Calculations on the (111) surface of Pt [Fm-3m] (11.4 Å film) with GGA-PBE yield an average DOS within approximately ±0.2 eV of the Fermi level of 1.988 states/eV per atom. Calculations on a (11-20) film of barium disilicide (t ≈ 10 Å, outermost Ba atoms replaced with Sr) with WC yield a vacuum work function of 3.56 eV. With PET-MAD-S 1.6 (machine-learned potential), we obtain for IrPdGe [#129] a bulk modulus K of 169 GPa. Calculations on the (100) surface of RhIrO4 [#65] (6.4 Å thick film) with revPBE (remark: doubtful: it includes the strain energy of another functional's geometry) yield a surface energy σ of 1.35 J/m2. Calculations on SbI3F8 [P-1] with LDA (remark: doubtful) yield a direction-averaged hole mass mh (harmonic mean) of 3.491 m_e. With GGA-PBE, we obtain for the neutral S vacancy (VS) (site 5 of 8) in Al4GeSiS10 [#31] (simulation box of 32 atoms) an average outward displacement of the defect's nearest neighbors of -0.087 Å and a maximum atomic displacement in the host lattice of 0.495 Å. With rVV10, we obtain for the (010) surface of ZrTiSi2 [P21/m] (3.7 Å film) a vacuum work function of 4.16 eV. Calculations on a Sc-for-Nb substitution (ScNb) (site 1 of 2) in Nb3W3C5 [#8] (Sc doping level: 16.7%) with GGA-PBEsol yield a cell parameter a of 5.360 Å, a b lattice parameter of 9.352 Å, a unit cell dimension c of 5.336 Å, a ⟨d⟩ from the doped site to its 5 NNs of 2.206 Å and a volume change per atom of 0.197 %. Experimentally, BiSbO4 (C2/c) has b = 4.889 Å (powder XRD, on the paper's own axes). With r²SCAN, we obtain for kyawthuite (bismuth antimonate) [#15] a cell parameter a of 12.05 Å, a b lattice parameter of 4.920 Å and a unit cell dimension c of 5.503 Å. With GGA-PBEsol, we obtain for the neutral Si vacancy (VSi) (next to 6 Co, 1 Ni and 6 Si) in Co3NiSi4 [#146] (32-atom host supercell, chemical potentials taken from the elemental phases) a defect formation enthalpy ΔHf of 1.73 eV. Calculations on the (11-20) surface of Cd2ZnS2Se [#156] (6.2 Å thick film) with GGA-PBE yield an E_vac − E_VBM of 5.84 eV. In experiments on BeO (P63mc), the electron affinity is 1.5 eV. With RPBE+D3, we obtain for the (001) surface of beta-beryllia (12.1 Å thick film) an electron affinity of 0.46 eV.